Calculated properties

As measured, unstrained SrRuO3 (Pnma) has an ordered moment of 1.4 μB (for Ru, neutron powder diffraction). SrRuO3 in I4/mcm (+2.4% biaxial strain in the (001) plane) was studied in PBE, where its electronic density of states near the Fermi level (within about 0.2 eV) equals 0.541 states/eV per atom, its spin polarization around the Fermi energy equals -29.01 %, its max. atomic spin moment m_s equals 1.255 μ_B, its energy difference ΔE with respect to the unstrained lattice equals 11.46 meV per atom and its half-trace of the in-plane stress tensor (compression negative) equals 6.130 GPa. Within PBE, Ge3 Mg4 Si1 in Amm2 is found to have an electronic density of states near the Fermi level (within about 0.2 eV) of 0.367 states/eV per atom. W3GeSi5 in Fmm2 was studied in PBEsol (remark: doubtful), where its electronic density of states near the Fermi level (within about 0.2 eV) equals 0.094 states/eV per atom. Ag1 In3 Sn1 in Cm was studied in LDA, where its electronic density of states near the Fermi level (within about 0.2 eV) equals 0.417 states/eV per atom. Within PBEsol, Ag2 In4 Sn1 in I4mm is found to have an electronic density of states near the Fermi level (within about 0.2 eV) of 0.444 states/eV per atom. Within r2SCAN, N1 Ti1 in P6_3/mmc is found to have an electronic density of states near the Fermi level (within about 0.2 eV) of 0.495 states/eV per atom. Within r2SCAN, Bi2RuTiO6 in P4/mmm is found to have an electronic density of states near the Fermi level (within about 0.2 eV) of 0.365 states/eV per atom, a spin polarization around the Fermi energy of -36.94 % and a max. atomic spin moment m_s of 0.515 μ_B. Within r2SCAN, Au1 Cu2 O4 Sb1 in P2/m is found to have an electronic density of states near the Fermi level (within about 0.2 eV) of 0.472 states/eV per atom. Al3 As1 B1 Sb3 in R3m was studied in PBE (remark: doubtful), where its electronic density of states near the Fermi level (within about 0.2 eV) equals 0.025 states/eV per atom. Mo1 N2 Nb1 in P-3m1 (-2% uniaxial strain along [0001]) was studied in PBE, where its electronic density of states near the Fermi level (within about 0.2 eV) equals 0.399 states/eV per atom and its uniaxial stress (tension positive) equals -14.05 GPa. Within PW91, a 2D sheet of Te2 Ti1 is found to have an electronic density of states near the Fermi level (within about 0.2 eV) of 0.475 states/eV per atom. Au3Ga in Pm-3m was studied in PBEsol, where its electronic density of states near the Fermi level (within about 0.2 eV) equals 0.372 states/eV per atom, its Fermi velocity averaged over the Fermi surface equals 9.055 10⁵ m/s, its Voigt–Reuss–Hill shear modulus equals 11.88 GPa, its aggregate Young's modulus Y (VRH) equals 34.72 GPa, its elastic stiffness c12 equals 141.5 GPa and its elastic stiffness c44 equals 14.17 GPa. Within r2SCAN, HfZrTiN3 in I4mm is found to have an electronic density of states near the Fermi level (within about 0.2 eV) of 0.335 states/eV per atom. Ag3 As1 in Pmm2 (+2% biaxial strain in the (001) plane, other dimensions held) was studied in optB86b-vdW, where its electronic density of states near the Fermi level (within about 0.2 eV) equals 0.322 states/eV per atom, its Fermi velocity averaged over the Fermi surface equals 7.015 10⁵ m/s, its energy difference ΔE with respect to the unstrained lattice equals 8.785 meV per atom and its half-trace of the in-plane stress tensor (compression negative) equals 3.747 GPa. Within PBE+SOC, D022 TaAl3 in I4/mmm is found to have an electronic density of states near the Fermi level (within about 0.2 eV) of 0.149 states/eV per atom. Nb1 O6 Sr2 Zr1 in P4/mmm (at 6 GPa) was studied in PBEsol, where its electronic density of states near the Fermi level (within about 0.2 eV) equals 0.201 states/eV per atom. N2 Sn1 Zn1 in P-6m2 was studied in rev-vdW-DF2, where its electronic density of states near the Fermi level (within about 0.2 eV) equals 0.225 states/eV per atom. Within PBE, Fe2RhCo in Fm-3m is found to have an electronic density of states near the Fermi level (within about 0.2 eV) of 0.890 states/eV per atom, a Fermi velocity averaged over the Fermi surface of 2.995 10⁵ m/s, a spin polarization around the Fermi energy of -69.84 % and a max. atomic spin moment m_s of 2.970 μ_B. Co1 Fe3 in Imm2 was studied in LDA (remark: doubtful), where its electronic density of states near the Fermi level (within about 0.2 eV) equals 1.392 states/eV per atom and its Fermi velocity averaged over the Fermi surface equals 2.758 10⁵ m/s. Within LDA, B11 TiCu is found to have an electronic density of states near the Fermi level (within about 0.2 eV) of 0.586 states/eV per atom and a Fermi velocity averaged over the Fermi surface of 4.087 10⁵ m/s. Within AM05, Cu1 H2 In1 O2 in C2 is found to have an electronic density of states near the Fermi level (within about 0.2 eV) of 0.038 states/eV per atom. Ti2ZrMoSi4 in Pm (-3% uniaxial strain along [001]) was studied in PW91, where its electronic density of states near the Fermi level (within about 0.2 eV) equals 0.599 states/eV per atom. Within r2SCAN, NbWAl6 in Cmmm is found to have an electronic density of states near the Fermi level (within about 0.2 eV) of 0.351 states/eV per atom, a Voigt–Reuss–Hill shear modulus of 103.1 GPa, an aggregate Young's modulus Y (VRH) of 251.2 GPa, a Hill-averaged Poisson ratio of 0.218, a v_L (polycrystal) of 6.921 km s⁻¹ and a transverse wave speed c_T in a polycrystalline solid of 4.155 km s⁻¹. Within LAK, Ag3 In1 in P-3m1 (+2.4% biaxial strain in the (0001) plane, other dimensions held) is found to have an electronic density of states near the Fermi level (within about 0.2 eV) of 0.301 states/eV per atom, an energy difference ΔE with respect to the unstrained lattice of 6.782 meV per atom and a half-trace of the in-plane stress tensor (compression negative) of 2.660 GPa.